DFT results

RuSe2 (Pa-3)
functional: vdW-DF-cx
ΔH_f: -0.45 eV atom⁻¹
measured: formation enthalpy -170.55 kJ/mol

inverse spinel MgIn₂S₄ (Imma), with r2SCAN cell and atomic positions
functional: an optimally tuned hybrid with spin-orbit coupling
calculated E_gap: 2.43 eV

3C-AlN
functional: revPBE+D3
highest zone-center phonon frequency with LO-TO splitting: 899 1/cm
zone-centre longitudinal optic mode frequency: 899 1/cm
measured: zone-centre LO phonon 902 cm⁻¹ (zincblende)

monoclinic WAl₄ (Cm)
functional: PBE0
ΔH_f: -0.21 eV atom⁻¹

monazite-type PbCrO₄, with r2SCAN cell and atomic positions
functional: PBEsol with its own U and V
calculated E_gap: 2.61 eV
measured: band gap 2.3 eV

C15 GdPt₂
functional: LDA
m_spin(Gd): 6.90 μB

orthorhombic Ga₂Sn₂S₅ (Pna2₁)
functional: optB86b-vdW
average volume per atom: 23.5 A^3/atom
measured: volume 23.33 Å³/atom (diffraction)

cubic KI (Fm3̄m)
functional: r²SCAN+D3
static relative permittivity: 4.8
measured: static permittivity 5.1 (cubic)

chalcopyrite AgGaSe2 (I-42d), on the r2SCAN structure
functional: mBJ
calculated E_gap: 1.56 eV
measured: band gap 1.82 eV (chalcopyrite)

trigonal EuCd₂P₂ (P3̄m1)
functional: BEEF-vdW
average volume per atom: 24.0 A^3/atom

monoclinic NaCrSi₂O₆ (C2/c)
functional: vdW-DF-cx
ΔH_f: -2.55 eV atom⁻¹

C15 HfV₂
functional: SCAN
ΔH_f: 0.03 eV atom⁻¹